DFT results

## CdF2 (cadmium difluoride) (No. 180)
HSE06@PBE results
calculated band gap: 5.8 eV
measured: CdF2 (cubic fluorite, Fm-3m): band gap 8.0 eV

## FeO3V (No. 161)
DFT (r2SCAN) results
calculated band gap: 0.0 eV

## N2Rb (No. 139), under biaxial strain of -0.75% in the (100) plane
DFT (r2SCAN) results
calculated band gap: 0.0 eV

## ferroelectric lithium metaniobate, under an applied pressure of 1.5 GPa
DFT (LDA) results
calculated band gap: 3.5 eV
measured: LiNbO3 (R3c) at ambient pressure: band gap 4.0 eV (approximate)

## 2H-niobium(IV) sulfide
rVV10 results
calculated band gap: 0.0 eV
measured: band gap 0 eV (a metal, no gap)

## BaO6PbZr2 (No. 25)
HSE06@PBE results
calculated band gap: 4.9 eV

## CdS3Se3Zn5 (No. 8)
PW91 results
calculated band gap: 1.5 eV

## I6Na3Sc (No. 225), under an applied pressure of 6 GPa
hybrid DFT (HSE06) results
calculated band gap: 3.0 eV

## GaAlN2 (P3m1)
DFT (PBEsol) results
calculated band gap: 2.5 eV

## PtSi (P213), on the lattice of CoSi
AM05 results
calculated band gap: 0.0 eV
measured: unstrained PtSi (phase not stated): band gap 0 eV (metallic, no gap)

## GeN2Sn (No. 14)
LAK results
calculated band gap: 1.5 eV

## S5Ta2 (No. 65), under an applied pressure of 1.5 GPa
DFT (PBEsol) results
calculated band gap: 0.0 eV

## BiGa2LaS6 (No. 123)
DFT (PBEsol) results
calculated band gap: 0.0 eV

## 4H-stannic sulfide (No. 186)
hybrid DFT (HSE06) results
calculated band gap: 2.0 eV
measured: band gap 2.22 eV (4-layer polytype, optical absorption)

## LaOCl (lanthanum oxide chloride) (No. 129)
GW (G₀W₀@PBE) results
calculated band gap: 6.5 eV

## Cd8SSeTe6 (No. 25), under biaxial strain of +1% in the (100) plane
HSE06@PBE results
calculated band gap: 1.0 eV